First-principles data

Task: estimate the a learned potential, at 300 K with vibrations, on a structure that the potential relaxed and DFT didn't result for Ag4HgGe2S7 (Cc).
Answer: V(300 K) from an ML potential including phonons 22.32 A^3/atom
As measured, it has a volume of 22.32 Å³/atom (diffraction).

Q: What does a learned potential, at 300 K with vibrations, on a structure that the potential relaxed and DFT didn't give for Ge1 O4 Ti1 (Cmmm)?
A: The V(300 K) from an ML potential including phonons is 9.84 A^3/atom.

Q: What does a learned potential, at 300 K with vibrations, on a structure that the potential relaxed and DFT didn't give for Ca4 Mn1 O8 Ti1 (P-1)?
A: The V(300 K) from an ML potential including phonons is 12.00 A^3/atom.

Task: estimate the a learned potential, at 300 K with vibrations, on a structure that the potential relaxed and DFT didn't result for Cu3 Ni3 Ti2 (R32).
Answer: V(300 K) from an ML potential including phonons 12.47 A^3/atom